With SevenNet-l3i5 (machine-learned potential), we obtain for LaNi₂Sn in R3̄m, no. 166 a mean atomic volume of 20.1 Å³/atom.

Calculations on ordered Ba₀.₅Ca₀.₅Ge₂O₅ in P1, no. 1 with SevenNet-l3i5 (machine-learned potential) yield a mean atomic volume of 12.6 Å³/atom.

Calculations on NiIr3Co4 in C222 with r2SCAN yield a mean atomic volume of 12.3 Å³/atom.

Calculations on Al₂GaN₂As in P3m1, no. 156 with MS-B86bl yield a mean atomic volume of 14.0 Å³/atom.

Calculations on K₂ThGeSeS₃ in Pm, no. 6 with PET-OMat-S (machine-learned potential) yield a mean atomic volume of 28.0 Å³/atom.

Calculations on ordered In₀.₅Al₀.₅P₀.₂₅Sb₀.₅As₀.₂₅ in Pmm2, no. 25 with MACE-MPA-0 (machine-learned potential) yield a mean atomic volume of 28.5 Å³/atom.

Calculations on VMoNbS₆ in Cm, no. 8 (+1% biaxial strain in the (001) plane) with LDA yield a mean atomic volume of 17.0 Å³/atom.

Calculations on Na5Sn2 in R-3m with SevenNet-0 (machine-learned potential) yield a mean atomic volume of 27.8 Å³/atom.

With HSE06, we obtain for Rb3BAs2 in C2/c a mean atomic volume of 35.3 Å³/atom. Measurements on Rb3BAs2 (C2/c) find a volume of 34.62 Å³/atom (diffraction).

With rev-vdW-DF2, we obtain for HfAgGe in P6̄m2, no. 187 a mean atomic volume of 18.2 Å³/atom.

Calculations on K2HgSe in Fm-3m with HSE06 yield a mean atomic volume of 32.4 Å³/atom.

With r2SCAN, we obtain for Co₃Ga₂Ge₂ in Immm, no. 71 a mean atomic volume of 12.9 Å³/atom.

Calculations on Ta₃Au₂ in I4/mmm, no. 139 with mBEEF yield a mean atomic volume of 17.0 Å³/atom.

Calculations on HfZrAg in P4/nmm, no. 129 with r2SCAN yield a mean atomic volume of 20.8 Å³/atom.

With PBEsol, we obtain for Ti₄AuZnC₂ in P6̄m2, no. 187 a mean atomic volume of 13.4 Å³/atom.

Calculations on Mg₂SiSe₄ in Fd3̄m, no. 227 (at 1.5 GPa) with HSE06 yield a mean atomic volume of 21.6 Å³/atom.

With PBEsol, we obtain for HfTiS4 in Pmn21 a mean atomic volume of 21.1 Å³/atom.

With HSE06, we obtain for Ruddlesden-Popper Ba2ZrO4 in I4/mmm a mean atomic volume of 16.8 Å³/atom. In experiments on it, the volume is 17.16 Å³/atom (diffraction).

Calculations on scheelite-type LuVO4 in I41/a (+0.5% biaxial strain in the (110) plane) with PET-MAD-S 1.6 (machine-learned potential) yield a mean atomic volume of 11.4 Å³/atom. In experiments on unstrained LuVO4 (I41/amd), the volume is 12.80 Å³/atom (298 K, diffraction).

Calculations on Zr2CuAs4 in P-4m2 (+1.5% biaxial strain in the (001) plane) with HSE06 yield a mean atomic volume of 18.7 Å³/atom.

Calculations on ordered Ta₀.₅Nb₀.₅P in Pmm2, no. 25 (-1.5% biaxial strain in the (010) plane) with HSE06 yield a mean atomic volume of 15.3 Å³/atom.

With HSE06, we obtain for ordered Cd₀.₅Hg₀.₅Se₀.₅Te₀.₅ in Pm, no. 6 a mean atomic volume of 32.2 Å³/atom.

With MS2, we obtain for ScTe in P6₃/mmc, no. 194 (at 1.5 GPa) a mean atomic volume of 24.5 Å³/atom. Measurements on ScTe (P63/mmc) at ambient pressure find a volume of 24.71 Å³/atom (293 K, diffraction).

Calculations on In₄NP₃ in Pmm2, no. 25 with optB88-vdW yield a mean atomic volume of 23.9 Å³/atom.

With PBEsol, we obtain for LiAsF₆ in R3̄, no. 148 (remark: doubtful) a mean atomic volume of 12.3 Å³/atom.

With HISS, we obtain for CuPSe in Pmn2₁, no. 31 a mean atomic volume of 17.8 Å³/atom.

Calculations on ZnLa₂ in P4/mmm, no. 123 with r2SCAN yield a mean atomic volume of 30.0 Å³/atom.

Calculations on ordered SnS₀.₂₅Se₀.₂₅Te₀.₅ in R3m, no. 160 with PBEsol yield a mean atomic volume of 27.8 Å³/atom.

Calculations on CsCuC₂ in P4/mmm, no. 123 with r2SCAN yield a mean atomic volume of 28.2 Å³/atom.

With r2SCAN+D3(BJ), we obtain for SrTe in P6₃/mmc, no. 194 (at 6 GPa) a mean atomic volume of 32.9 Å³/atom.

Calculations on FeNiSb in P6̄2m, no. 189 with PBEsol (remark: not the ground state) yield a mean atomic volume of 14.5 Å³/atom.

With HSE06, we obtain for BaCaSe2 in P63/mmc a mean atomic volume of 30.8 Å³/atom.